Benchmark for AgSbTe2 (R-3m)

### Lattice constant c
| source | value | notes |
|---|---|---|
| DFT-r2SCAN | 20.87 Å | calculated |
| DFT-PBEsol | 20.39 Å | calculated |
| DFT-PBE | 20.88 Å | calculated |
| measured | 21.073 Å | neutron powder diffraction |

### Lattice constant a
| source | value | notes |
|---|---|---|
| DFT-PBEsol | 4.279 Å | calculated |
| DFT-PBE | 4.358 Å | calculated |
| DFT-r2SCAN | 4.335 Å | calculated |
| measured | 4.295 Å | neutron powder diffraction |